DFT results

formula & space group & system & functional & result & lab value \\
\hline
ordered In0.6Ga0.4P0.6Sb0.4 & Cm & - & GGA-PBE & a 7.400 Å; lattice parameter b 4.272 Å; unit-cell parameter c 17.82 Å & - \\
ordered Ga0.5Al0.5Bi & P-4m2 & - & GGA-PBEsol & a 4.480 Å; unit-cell parameter c 6.340 Å; mass density 6.715 g/cc; mean NN distance 2.743 Å; mean separation ⟨d⟩ between bismuth and its 4 closest neighbors 2.744 Å & - \\
Mg2PBr & R3m & - & GGA-PBE & a 4.280 Å; unit-cell parameter c 21.44 Å; mass density 2.336 g/cc; mean NN distance 2.508 Å; minimum distance between any two atoms 2.389 Å & - \\
WSeTe & - & freestanding sheet & GGA-PBE & a 3.431 Å; z_max − z_min of the atomic positions 3.497 Å & - \\
GeBiSb3Te7 & P3m1 & - & rev-vdW-DF2 & a 4.324 Å; unit-cell parameter c 23.76 Å & - \\
GaInS3 & Cm & - & GGA-PBE & a 12.96 Å; lattice parameter b 3.848 Å; unit-cell parameter c 5.610 Å; conventional unit cell angle β 115.6 degrees & - \\
SnTiS3Te & P3m1 & Sb substituting for Te (Sb_Te), sublattice concentration 1/4 & PBE+D3(BJ) & a 3.589 Å; unit-cell parameter c 11.97 Å; mean distance between the dopant and its 3 nearest neighbours 2.891 Å; lattice volume change on a per-atom basis -0.482 % & - \\
sulfur & Pbam & - & PBE+D3(BJ) & a 4.099 Å; lattice parameter b 8.066 Å; unit-cell parameter c 2.454 Å; mass density 2.624 g/cc; mean NN distance 2.057 Å; nearest-neighbor distance averaged over S atoms 2.057 Å & S (phase not stated): density 2.08 g/cm³ (one of several solid forms) \\
TaWS4 & P-6m2 & - & rev-vdW-DF2 & a 3.243 Å; unit-cell parameter c 12.24 Å & - \\
ordered Ta0.5Nb0.5 & R-3m & - & GGA-PBEsol & a 4.633 Å; unit-cell parameter c 5.660 Å; mass density 12.97 g/cc; mean NN distance 2.830 Å; mean separation ⟨d⟩ between tantalum and its 8 closest neighbors 2.835 Å & - \\
ordered In0.75Ga0.25N & Pm & Si substituting for Ga (Si_Ga), sublattice concentration 1/4 & GGA-PBEsol & a 5.577 Å; lattice parameter b 3.418 Å; unit-cell parameter c 5.969 Å; mean distance between the dopant and its 4 nearest neighbours 1.805 Å; lattice volume change on a per-atom basis -0.691 % & - \\
ordered Ga0.2Al0.8P0.8As0.2 & Cm & Si substituting for P (Si_P) (site 2 of 4), sublattice concentration 1/12 & GGA-PBE & a 13.07 Å; lattice parameter b 3.927 Å; unit-cell parameter c 9.641 Å; mean distance between the dopant and its 4 nearest neighbours 2.428 Å; lattice volume change on a per-atom basis 0.912 % & - \\
C15 Zn2Hf & Fd-3m & - & r²SCAN & a 7.280 Å & a = 7.32 Å (experimental value quoted from Drašner and Blažina) \\
Al3PSb2 & Cm & - & r²SCAN & a 7.266 Å; lattice parameter b 12.60 Å; unit-cell parameter c 4.199 Å & - \\
NbHf2CN2 & Pmm2 & - & GGA-PBEsol & a 3.175 Å; lattice parameter b 4.481 Å; unit-cell parameter c 9.536 Å & - \\
polar orthorhombic zirconium dioxide & - & - & GGA-PBEsol & a 5.257 Å; lattice parameter b 5.050 Å; unit-cell parameter c 5.070 Å; mass density 6.081 g/cc; mean NN distance 2.066 Å; minimum distance between any two atoms 2.035 Å & a = 5.26, b = 5.068, c = 5.077 Å (diffraction, on the paper's own axes); ZrO2 (phase not stated): density 6.1 g/cm³ (ceramic, approximate value) \\